Volume, by material and method

Sb2O5 (C2/c)
- calculated, DFT (LDA): 11.29 Å³/atom
- calculated, DFT-PBE: 12.1 Å³/atom
- calculated, DFT-PBEsol: 11.66 Å³/atom
- calculated, DFT-HSE06: 11.48 Å³/atom
- calculated, DFT-r2SCAN: 11.53 Å³/atom
- expt.: 11.37 Å³/atom (diffraction)

Sr2Bi (I4/mmm)
- calculated, DFT-PBE: 39.96 Å³/atom
- calculated, PBE+D3(BJ): 38.45 Å³/atom
- calculated, DFT (LDA): 36.32 Å³/atom
- calculated, DFT-PBEsol: 37.89 Å³/atom
- calculated, DFT-r2SCAN: 39.51 Å³/atom
- expt.: 36.98 Å³/atom (diffraction)

Li4(BH4)(NH2)3 (I213)
- calculated, DFT-r2SCAN: 7.97 Å³/atom
- calculated, DFT-HSE06: 8.16 Å³/atom
- expt.: 8.42 Å³/atom (293 K, diffraction)
- expt.: 8.44 Å³/atom (293 K, diffraction)
- expt.: 8.46 Å³/atom (293 K, diffraction)

LiEu3SiO4Cl3 (Pmna)
- calculated, DFT-r2SCAN: 18.49 Å³/atom
- expt.: 18.88 Å³/atom (diffraction)

CsCl-type CsI (Pm-3m)
- calculated, SCAN: 48.57 Å³/atom
- calculated, DFT-PBE: 50.82 Å³/atom
- calculated, the RPA on the volume (on PBE's orbitals): 46.54 Å³/atom
- calculated, DFT-r2SCAN: 49.1 Å³/atom
- calculated, r²SCAN+rVV10: 46.68 Å³/atom
- expt.: 47.62 Å³/atom (diffraction)

NaSbF4 (P21/c)
- calculated, r²SCAN+rVV10: 14.66 Å³/atom
- expt.: 15.83 Å³/atom (diffraction)

C6H6ClN (Pnma)
- calculated, r²SCAN+rVV10: 9.74 Å³/atom
- expt.: 10.21 Å³/atom (120 K, diffraction)

monoclinic AgSCN
- calculated, DFT-HSE06: 19.48 Å³/atom
- calculated, DFT-r2SCAN: 17.82 Å³/atom
- calculated, DFT (LDA): 16.2 Å³/atom
- calculated, SevenNet-l3i5+D3(BJ) (machine-learned potential): 17.12 Å³/atom
- calculated, DFT-PBEsol: 17.25 Å³/atom
- expt.: 17.71 Å³/atom (diffraction)